Crystal & Symmetry & System & Functional & Remark & Result & measured \\
\hline
MgZrCuAg & F-43m & - & DFT-r2SCAN & - & density of states within about 0.2 eV of the Fermi energy 0.452 states/eV per atom; mean Fermi speed 5.025 10⁵ m/s; G_H 41.48 GPa; aggregate Young's modulus Y (VRH) 109.8 GPa; c11 138.2 GPa; c12 86.72 GPa & - \\
Ru2ScZr & P4/mmm & - & DFT-PBEsol & - & Debye temperature (elastic) 405.1 K & - \\
CTe2 & R-3c & - & optPBE-vdW & - & calculated E_gap 1.15 eV & - \\
Ni6Sc4TiV & C2/m & at 15 GPa & DFT-HSE06 & - & calculated E_gap 0.00 eV & - \\
Hf2RhCu3 & P4mm & - & DFT-r2SCAN & - & volumetric mass density 11.84 g cm⁻³; average nearest-neighbor distance ⟨d_NN⟩ 2.682 Å; lattice parameter a 3.324 Å; unit-cell parameter c 8.258 Å; average of the 10 shortest interatomic distances from the Cu site 2.723 Å & - \\
Sn4PbSi3 & R3m & - & DFT-HSE06 & - & E_form 0.25 eV atom⁻¹ & - \\
Co4Ga3Mn & R-3m & -2.4% biaxial strain in the (0001) plane & HISS & doubtful & mean atomic volume 13.4 Å3/atom & - \\
Ga2N3ScZr6 & C2/m & - & DFT-PBEsol & - & lowest Γ-point phonon frequency excluding acoustic modes (imaginary reported as negative) 57.12 cm-1 & - \\
Cu2GeLa2Mg2Si3 & C2 & on the lattice of Mg2La2Ag2Si3Ge & DFT-PBEsol & - & density of states within about 0.2 eV of the Fermi energy 0.471 states/eV per atom & - \\
Sn2AsSe & R-3m & on the lattice of Sn2AsTe & DFT-r2SCAN & doubtful & mean Fermi speed 6.380 10⁵ m/s & - \\
B2Eu & I4/mmm & - & PBEsol+U & not the ground state & total magnetic moment per atom 2.23 μB/atom & - \\
BaHfSe3 & R-3c & - & DFT-PBEsol & - & mean atomic volume 27.2 Å3/atom & - \\
HgMgSe2 & Pmc21 & +3.6% biaxial strain in the (001) plane & PET-OMAD-S+D3(BJ) (machine-learned potential) & without LO-TO splitting & highest optical phonon frequency at Γ 274 cm-1 & - \\
AgAl3P2Se2 & P-4m2 & - & PET-OMAD-S (machine-learned potential) & - & G_H 28.83 GPa; aggregate Young's modulus Y (VRH) 76.04 GPa; c11 117.4 GPa; c12 34.75 GPa; c13 56.60 GPa; c33 98.53 GPa & - \\
Ti3Ge5As & C2 & - & DFT-r2SCAN & without LO-TO splitting & highest optical phonon frequency at Γ 279 cm-1 & - \\
Al2Ga2P3Sb & R3m & - & DFT-PBEsol & without LO-TO splitting & highest optical phonon frequency at Γ 439 cm-1 & - \\
Cu3Sc3Se8Si & P-4 & - & evGW@r2SCAN & - & calculated E_g (direct) 2.729 eV & - \\
AuBi2Ga & R3m & - & optB88-vdW & - & density of states within about 0.2 eV of the Fermi energy 0.565 states/eV per atom; mean Fermi speed 5.603 10⁵ m/s & - \\
Ba2GaNbO6 & Fm-3m & +3% biaxial strain in the (111) plane & HISS & - & calculated E_gap 5.24 eV & - \\
Sr2MnSeO6 & I4/m & - & DFT-r2SCAN & not the ground state & E_form -2.10 eV atom⁻¹ & - \\
ScNiCoIn & F-43m & - & DFT-r2SCAN & without LO-TO splitting & highest optical phonon frequency at Γ 256 cm-1 & - \\
AlGaO6Zn3 & R3m & - & DFT (LDA) & - & E_form -2.07 eV atom⁻¹ & - \\
GaInMnTe4 & I-4 & - & M05-2X & not the ground state & max. atomic spin moment m_s 4.521 μB & - \\
tetragonal CaO4W & - & - & B3LYP & - & calculated E_gap 5.98 eV & - \\
O3PbSn & R-3 & - & r2SCAN0 & - & calculated E_g (direct) 5.327 eV & O3PbSn (Fd-3m): band gap 2.8 eV (powder, UV-vis diffuse reflectance) \\
ClCsKO2 & Cm & - & SOGGA & - & calculated E_gap 0.00 eV & - \\
CuAu2In & P4/mmm & on the lattice of PdAu2In & DFT-PBEsol & - & density of states within about 0.2 eV of the Fermi energy 0.308 states/eV per atom; mean Fermi speed 11.39 10⁵ m/s & - \\
RuPt & P-6m2 & - & LAK & - & E_form 0.12 eV atom⁻¹ & - \\
BiIO6Rb2 & Fm-3m & - & DFT (LDA) & - & E_form -1.30 eV atom⁻¹ & - \\
La2Mg & P4/mmm & - & PET-OMat-S (machine-learned potential) & - & mean atomic volume 33.5 Å3/atom & - \\
LaNZn & P42/mmc & - & BEEF-vdW & - & density of states within about 0.2 eV of the Fermi energy 0.569 states/eV per atom & - \\
ordered W0.5Mo0.5Rh & Cmmm & - & HSE12 & - & density of states within about 0.2 eV of the Fermi energy 0.393 states/eV per atom & - \\